Computed values

According to r2SCAN+rVV10, Cd2Se3Zn (Imm2, #44) has an atomic volume of 26.2 Å^3/atom. According to HSE06, Ba6N2Se3 (R-3c, #167) has an atomic volume of 30.6 Å^3/atom. According to r2SCAN, C3Ti2V (Immm, #71) has an atomic volume of 9.7 Å^3/atom. According to r2SCAN+rVV10, As2In3Te (P-3m1, #164) has an atomic volume of 24.7 Å^3/atom. According to r2SCAN, Mg17Y2 (R-3m, #166) has an atomic volume of 23.9 Å^3/atom. At the r2SCAN+rVV10 level, Dy9F11S8 (Imm2, #44) shows an atomic volume of 15.1 Å^3/atom. According to r2SCAN, B3Cr2 (Cmcm, #63) has an atomic volume of 8.0 Å^3/atom. Measurements on B3Cr2 (Cmcm) find a volume of 8.10 Å³/atom (diffraction). At the HSE06+D3 level, ordered Hg0.5Zn0.5Se (Pna21, #33) shows an atomic volume of 24.9 Å^3/atom. At the r2SCAN level, Al3Cu2Se (R-3m, #166) shows an atomic volume of 17.1 Å^3/atom. According to r2SCAN, Al3ClCu12MgS15 (R3m, #160) has an atomic volume of 18.2 Å^3/atom. According to r2SCAN, DyLaO5S2Ti2 (C2/m, #12) has an atomic volume of 15.5 Å^3/atom. According to HSE06, AgBe2InTe4 (I-42m, #121) has an atomic volume of 27.8 Å^3/atom. At the LDA level, Ba2Y2Sc2HfRu2As2O8 (I4/mmm) shows an atomic volume of 14.3 Å^3/atom. At the r2SCAN level, B2CuO4 (I-42d, #122) shows an atomic volume of 8.8 Å^3/atom. In the lab, it shows a volume of 8.90 Å³/atom (diffraction). At the r2SCAN level, GaSi2 (R-3m, #166) shows an atomic volume of 20.8 Å^3/atom. At the r2SCAN level, InO8TaZr2 (P-1, #2) shows an atomic volume of 11.1 Å^3/atom. At the r2SCAN level, Na3AuB3H3 (Im-3) shows an atomic volume of 18.2 Å^3/atom. At the r2SCAN level, Ca3P2F4 (C2221) shows an atomic volume of 16.8 Å^3/atom. At the r2SCAN level, Cu2CmBS4 (P3121, #152) shows an atomic volume of 17.2 Å^3/atom. At the PBEsol level, CdCs2F6Hg (Fm-3m, #225) shows an atomic volume of 18.4 Å^3/atom. According to r2SCAN+U, BiMnGaO5 (Pbam) has an atomic volume of 11.5 Å^3/atom. According to r2SCANh, K2AuAl3Te6 (C2/c) has an atomic volume of 33.9 Å^3/atom. At the HSE06 level, tetragonal O3PbTi shows an atomic volume of 13.6 Å^3/atom. In the lab, it shows a volume of 12.67 Å³/atom (158 K, diffraction). At the r2SCAN level, AlAsCdGe3SSi3 (R3m, #160) shows an atomic volume of 22.4 Å^3/atom.